LaN₂ (lanthanum nitride) [Fm3̄m] was studied in PBEsol+SOC, where its density of electronic states g(E) within roughly 0.2 eV on either side of the Fermi level equals 1.361 states/eV per atom. Within HSE06, A15 Ti3Ir [Pm-3n] (+1.5% uniaxial strain along [110]) is found to have an E_strain of -6.788 meV atom⁻¹ and a σ (uniaxial, tension positive) of -0.014 GPa. Within HSE06, Li₇TaO₆ (lithium tantalum oxide) [R3] (+0.75% shear strain between [0001] and [11-20]) is found to have a calculated band gap of 6.1 eV. RbIrS₂ (rubidium iridium sulfide) [P3̄m1] was studied in MACE-MPA-0+D3(BJ) (machine-learned potential), where its E_form equals -0.8 eV/atom. Rb3TaS4 [I-43m] was studied in SCAN, where its directional harmonic mean hole mass ⟨1/mh*⟩⁻¹ equals 1.611 mₑ. Within PET-OMat-S+D3(BJ) (machine-learned potential), C₂H₈MgN₂O₄Se₂ [P2₁/c] (at 8 GPa) is found to have a mean atomic volume of 9 A^3/atom. Within PBEsol, CoPd₂Zn intermetallic [P4mm] is found to have a magnetic moment per atom of 0.4 μB per atom. beta-GaN was studied in PBEsol (remark: without LO-TO splitting), where its highest-frequency Γ mode without LO–TO splitting equals 537 cm^-1. Experimentally, it has a highest zone-centre phonon of 552 cm⁻¹. Sc₃InS₆ (scandium indium sulfide) [Cmc2₁] was studied in HSEsol, where its calculated minimum direct band gap equals 2.658 eV. CdSc₂Ni intermetallic [P4/mmm] was studied in MACE-MPA-0 (machine-learned potential) (remark: without LO-TO splitting), where its highest-frequency Γ mode without LO–TO splitting equals 208 cm^-1. Within r²SCAN, TaNiPt intermetallic [C2/m] (at 4.5 GPa) is found to have a cell parameter a of 4.670 Å, a unit-cell edge length b of 8.198 Å, a unit-cell parameter c of 9.087 Å, a mass density of 16.60 g/cm³, a mean distance to the closest neighbouring atom of 2.571 Å and a minimum first-shell distance around Ta of 2.494 Å. Within HSE06, CsLaO₂ (cesium lanthanum oxide) [R3̄m] is found to have a calculated band gap of 3.9 eV. Within r²SCAN, Sc₂In₂AlN₅ (scandium indium aluminum nitride) [R3m] (R3m order with 25% unlike pairs) is found to have an energy measured from that of the R3̄m ordering with an unlike-pair fraction of 0% of 10.94 meV atom⁻¹. AgScSeTe [R3m] was studied in PBEsol (remark: without LO-TO splitting), where its highest-frequency Γ mode without LO–TO splitting equals 213 cm^-1. Within LDA, Ir₂PtAl₃ intermetallic [P4/mmm] is found to have a density of electronic states g(E) within roughly 0.2 eV on either side of the Fermi level of 0.211 states/eV per atom, a G_Hill of 101.9 GPa, a Hill-averaged Young's modulus of 267.6 GPa, an elastic constant C11 of 428.5 GPa, an elastic constant C12 of 117.1 GPa and an elastic constant C13 of 197.7 GPa. Within r²SCAN, La₃Cu₂Sn₄ intermetallic [C2/m] (+1% biaxial strain in the (100) plane) is found to have a density of electronic states g(E) within roughly 0.2 eV on either side of the Fermi level of 0.423 states/eV per atom, an E_strain of 2.537 meV atom⁻¹ and an average in-plane normal stress (+ tensile, − compressive) of 1.483 GPa. ZrNb₂Pt intermetallic [Ama2] (at 1.5 GPa) was studied in PBEsol, where its mean atomic volume equals 18 A^3/atom. NbV₂P (niobium vanadium phosphide) [Cmcm] was studied in PBEsol, where its E_form equals -0.8 eV/atom. Co₉AgCu₂ intermetallic [P1̄] (-0.5% biaxial strain in the (001) plane) was studied in PBEsol, where its magnetic moment per atom equals 1.2 μB per atom. 1T-PtTe₂ (-2% biaxial strain in the (0001) plane) was studied in PET-OMat-S (machine-learned potential), where its mean atomic volume equals 26 A^3/atom. Measurements on unstrained PtTe2 (P-3m1) find a volume of 24.43 Å³/atom (diffraction). CuLaGeI [R3̄m] was studied in r2SCAN+D3(BJ), where its density of electronic states g(E) within roughly 0.2 eV on either side of the Fermi level equals 0.453 states/eV per atom. MoNi₂S₂Se₄ [P3m1] was studied in HSE06, where its calculated band gap equals 0.0 eV. Within SevenNet-0 (machine-learned potential), Ta₇Ir intermetallic [Pm3̄] is found to have a G_Hill of 53.95 GPa, a Hill-averaged Young's modulus of 149.5 GPa, an elastic constant C11 of 305.9 GPa, an elastic constant C12 of 174.9 GPa, an elastic constant C44 of 47.38 GPa and an isotropic Poisson ratio (VRH) of 0.386. Within HSE06, HgCd₃S₂Se₂ [R3m] is found to have a cell parameter a of 4.260 Å, a unit-cell parameter c of 41.79 Å, a mass density of 5.765 g/cm³, a mean distance to the closest neighbouring atom of 2.592 Å, a minimum first-shell distance around Cd of 2.552 Å and a longest Cd–neighbour distance in the first coordination sphere of 2.664 Å. rock salt ScN (+0.75% biaxial strain in the (110) plane) was studied in HSE06, where its mean atomic volume equals 11 A^3/atom. Measurements on unstrained ScN (Fm-3m) find a volume of 11.39 Å³/atom (diffraction). NbTi2SSe5 [P3m1] was studied in MS-PBEl, where its calculated band gap equals 0.0 eV. Within r²SCAN, ErNiAs [F-43m] is found to have a G_Hill of 55.95 GPa, a Hill-averaged Young's modulus of 143.8 GPa, an elastic constant C11 of 205.7 GPa, an elastic constant C12 of 64.53 GPa, an elastic constant C44 of 47.88 GPa and a largest local spin magnetic moment μ_spin of 2.950 μ_B. Within rVV10, Mg₇Zn intermetallic [P6̄m2] (remark: doubtful) is found to have a density of electronic states g(E) within roughly 0.2 eV on either side of the Fermi level of 0.340 states/eV per atom. Within PET-OMat-S (machine-learned potential), Ta₁₂NiRh₃ intermetallic [Fm3̄] is found to have a G_Hill of 83.15 GPa, a Hill-averaged Young's modulus of 219.4 GPa, an elastic constant C11 of 390.0 GPa, an elastic constant C12 of 108.5 GPa, an elastic constant C44 of 57.62 GPa and an isotropic Poisson ratio (VRH) of 0.319. Within r²SCAN, Al₂SbP [I4̄2d] is found to have a calculated minimum direct band gap of 1.025 eV. Hf3As4 [C2/m] was studied in SOGGA11, where its calculated band gap equals 0.0 eV. PdSiS₄ [P2/m] was studied in PBEsol+DMFT, where its calculated band gap equals 0.3 eV.